DFT-r2SCAN run on TiAs12O20 in I23, no. 197, (110) surface (remark: perhaps lowered by a distortion) finished: surface formation energy = 0.04 J m⁻²
derived from the RPA on the volume (on r2SCAN's orbitals) run on Th3B2N3 in Cmmm finished: thorium density in the compound from the random-phase approximation = 10.04 g/cm^3
DFT-r2SCAN run on CrCeN2 in Pnma, no. 62 finished: net spin moment = 0.00 μB/atom
r2SCAN+rVV10 run on InNaO2 in R-3m, no. 166 finished: bulk elastic modulus = 109 GPa
DFT-HSE06 run on Cs2GeCl6 in Fm-3m, no. 225 finished: calculated min. direct gap = 3.46 eV
DFT-r2SCAN run on CdAg4Ge2S7 in Cc, no. 9 finished: net spin moment = 0.00 μB/atom
DFT-HSE06 run on ZrCaGeO5 in P-1, no. 2 finished: calculated band-gap energy = 5.67 eV
DFT-r2SCAN run on A-type Sc2O3 finished: crystal density = 4.17 g/cm^3, E_hull (compound itself excluded from the hull) = 127 meV/atom, E_coh per atom = 7.05 eV/atom [measured: Sc2O3 (Ia-3): density = 3.84 g/cm³ (ceramic, 298 K), cohesive energy = 7.03 eV per atom (with the zero-point motion left in, extrapolated to 0 K, from enthalpies of formation and atomisation)]
isotropic Eliashberg theory in r2SCAN run on V2GeC MAX phase finished: T_c (iso. Eliashberg, r2SCAN) = 2.0 K
derived from r2SCAN and from AFQMC on cohesion (with the RPA's size correction) run on Be2CaN2 in I4/mcm, no. 140 finished: AFQMC cohesive energy density = 0.4742 eV/Å³
DFT-r2SCAN run on Al3Zr4C6 in P63/mmc, no. 194 finished: net spin moment = 0.00 μB/atom
DFT-r2SCAN run on Rh2AgS4 in Fd-3m, no. 227 finished: net spin moment = 0.00 μB/atom
DFT-r2SCAN run on columbite Nb2MnO6 finished: G = 66 GPa, Young's modulus (Y) = 171 GPa
r2SCAN+rVV10 run on BiCsO2 in C2/c, no. 15 finished: E_form = -1.51 eV/atom
r2SCAN+U run on Cu5O10As2 in P-1, no. 2 finished: calculated min. direct gap = 1.98 eV
DFT-r2SCAN run on NiCo7Si16 in Fm-3m, no. 225 finished: net spin moment = 0.00 μB/atom
r2SCAN+DMFT at 600 K with a fixed double counting, paramagnetic run on TiZrC2 in R-3m, no. 166 finished: paramagnetic DMFT band gap = 0.0 eV, effective mass enhancement from dynamical mean-field theory = 1.02, electronic specific heat coefficient γ per formula unit from dynamical mean-field theory = 1.3 mJ/(mol K²), largest instantaneous local magnetic moment along one axis from DMFT = 1.45 Bohr magnetons, largest long-lived local moment of the paramagnet along a single axis from dynamical mean-field theory = 0.01 Bohr magnetons
HSE06 fit to orders run on inverse trirutile Cr2WO6 in P42/mnm, transition: Néel finished: mean-field Néel temperature T_N from HSE06 energy mapping = 65 K, θ_CW (HSE06, fit to magnetic configurations) = -53 K, magnon bandwidth from HSE06 energy mapping = 14 meV, magnon velocity from HSE06 energy mapping = 4.6 km s⁻¹ [measured: Curie-Weiss temperature = -196 K]
DFT-r2SCAN run on Nb2NiO6 in P42/mnm, no. 136 finished: E_form = -2.52 eV/atom
DFT-r2SCAN run on CdCuAgSiS4 in I-4, no. 82 finished: bulk elastic modulus = 73 GPa
DFT-r2SCAN run on Bi2CoFeO6 in P4mm, (110) surface finished: surface formation energy = 0.97 J m⁻²
DFT-r2SCAN run on wolframite-type TaScO4 finished: bulk elastic modulus = 190 GPa
DFT-HSE06 run on NaRbS in P4/nmm, no. 129 finished: calculated band-gap energy = 3.47 eV
DFT-r2SCAN run on Au8Sr3 in Immm, no. 71 finished: volume per atom = 24.2 Å3/atom